Simulation summary

Compound & Space group & Case & experiment & Functional & Remark & Result \\
\hline
Hf$_2$Au$_2$InGa & R3m & superlattice with 1/1 periodicity & - & HSE12 & - & calculated band gap 0.81 eV \\
Sc$_6$Ru$_4$FeCo & P4/mmm & superlattice with 1/1 periodicity & - & HISS & - & spin polarisation near the Fermi level -9.08 %; largest spin moment on one atom 3.038 μB \\
WMoP2Br2 & P3m1 & - & - & SevenNet-0+D3(BJ) (machine-learned potential) & doubtful: it relaxed to a cell whose proportions differ from the given one's by over 8% & bulk modulus 61 GPa \\
Sc$_2$Ir$_4$SnGe & P4/mmm & superlattice with 1/1 periodicity & - & r²SCAN & - & volume 15.8 Å³/atom \\
Pt$_4$CoNi & P4/mmm & superlattice with 1/1 periodicity & - & DFT-LDA & - & volume 13.3 Å³/atom \\
Cs$_2$HfF$_4$Br$_2$ & C2/m & - & - & GGA-PBEsol & doubtful & hole mass (harmonic mean over directions) 3.323 m_e \\
MnRu$_2$Sb & P4/mmm & - & MnRu2Sb (Fm-3m): ordered moment 4.4 μB (for Mn, neutron diffraction) & v2-sregTM & - & density of states within about 0.4 eV of the Fermi level 0.524 states/eV per atom; spin polarisation near the Fermi level 76.79 %; largest spin moment on one atom 3.475 μB \\
Ti2ZnN & R-3m & - & - & SCAN & doubtful: it includes the strain energy of another functional's geometry & formation energy -1.16 eV/atom \\
Hf2NiCu3Ga2 & P3m1 & - & - & PET-OMat-S (machine-learned potential) & - & bulk modulus 136 GPa \\
D019 WIr3 & P63/mmc & - & - & GGA-PBEsol & - & formation energy -0.36 eV/atom \\
Ni2In3 & P-3m1 & - & volume 17.65 Å³/atom (diffraction) & HISS & - & volume 17.3 Å³/atom \\
HgInGaS$_4$ & P2 & superlattice with 2/2 periodicity & - & LAK & doubtful: it includes the strain energy of another functional's geometry & formation energy -0.66 eV/atom \\
TiNbMoCu & Pmmm & 2 + 2 superlattice & - & PET-OMat-S (machine-learned potential) & - & formation energy -0.06 eV/atom \\
L12 FePt$_3$ & - & - & volume 14.42 Å³/atom (diffraction) & PET-OMat-S (machine-learned potential) & not the ground state & volume 14.9 Å³/atom \\
indium & R$\bar{3}$m & - & In (phase not stated): band gap 0 eV (a metal, no gap) & SCAN+rVV10 & - & calculated band gap 0.00 eV \\
SrCaIr$_2$O$_6$ & Amm2 & superlattice with 1/1 periodicity & - & vdW-DF-cx & - & density of states within about 0.4 eV of the Fermi level 0.490 states/eV per atom \\
ordered Ba$_{0.5}$Sr$_{0.5}$O & P$\bar{6}$m2 & superlattice with 3/3 periodicity & - & rigid-ion Morse (force field) & - & shear modulus (Hill average) 30.92 GPa; Young's modulus (Hill average) 79.75 GPa; Poisson's ratio (Hill average) 0.290; longitudinal speed of sound in a polycrystal 4.306 km/s; transverse speed of sound in a polycrystal 2.343 km/s; elastic Debye temperature 291.9 K \\
Pt$_2$B & P4/mmm & - & - & MACE-MPA-0 (machine-learned potential) & - & bulk modulus 265 GPa \\
Ta$_2$VRu & P4/mmm & - & - & PBEsol+DMFT & - & largest lasting moment of a d shell in the paramagnet 0.182 μB; largest instantaneous moment of a d shell 1.811 μB; mass enhancement of the quasiparticles 1.157 \\
Co$_3$Ni & C2/m & - & - & EAM (force field) & - & shear modulus (Hill average) 66.20 GPa; Young's modulus (Hill average) 176.6 GPa; Poisson's ratio (Hill average) 0.334; longitudinal speed of sound in a polycrystal 5.487 km/s; transverse speed of sound in a polycrystal 2.742 km/s; elastic Debye temperature 410.5 K \\
Mg2CoZn3 & R-3m & - & - & PBEsol+DMFT & - & largest lasting moment of a d shell in the paramagnet 0.214 μB; largest instantaneous moment of a d shell 1.328 μB; mass enhancement of the quasiparticles 1.357 \\
α-tantalum hemicarbide & - & - & volume 13.77 Å³/atom (293 K, diffraction) & OFR2 & - & volume 13.7 Å³/atom \\
USb$_2$O$_6$ & C2/m & - & volume 14.96 Å³/atom (diffraction) & MACE-MPA-0+D3(BJ) (machine-learned potential) & - & volume 15.2 Å³/atom \\
HfTiZr$_2$S$_2$Se$_6$ & Pm & superlattice with 1/1 periodicity & - & r2SCAN+D3(BJ) & - & density 5.485 g/cm³; mean distance to the nearest neighbour 2.564 Å; lattice constant a 6.386 Å; lattice constant b 3.694 Å; lattice constant c 12.15 Å; β of the conventional cell 90.27 ° \\
η-AuSn$_4$ & Ccce & - & - & vdW-DF-cx & - & calculated band gap 0.00 eV \\
Ti6SnGeN2 & Amm2 & 1 + 1 superlattice & - & SevenNet-0 (machine-learned potential) & - & bulk modulus 145 GPa \\
BaCa$_2$SnO & P4/mmm & - & - & GGA-PBEsol & - & formation energy -1.55 eV/atom \\
Ti6CN2 & P-31m & - & - & HISS & - & density of states within about 0.4 eV of the Fermi level 0.426 states/eV per atom; spin polarisation near the Fermi level -1.67 %; largest spin moment on one atom 0.165 μB \\
WRh$_2$Ni & I4/mmm & - & - & PET-OMat-S (machine-learned potential) & - & shear modulus (Hill average) 124.6 GPa; Young's modulus (Hill average) 323.9 GPa; elastic constant C11 370.8 GPa; elastic constant C12 201.2 GPa; elastic constant C13 220.5 GPa; elastic constant C33 409.4 GPa \\
ordered Sr$_{0.5}$Ca$_{0.5}$O & R$\bar{3}$m & superlattice with 1/1 periodicity & - & MACE-MPA-0+D3(BJ) (machine-learned potential) & - & formation energy -3.09 eV/atom \\
HfTiFe$_3$As$_2$ & R3m & superlattice with 2/2 periodicity & - & r²SCAN & - & formation energy -0.33 eV/atom \\
Sc$_4$IrNi$_2$Zn & R$\bar{3}$m & - & - & r²SCAN & - & volume 16.7 Å³/atom \\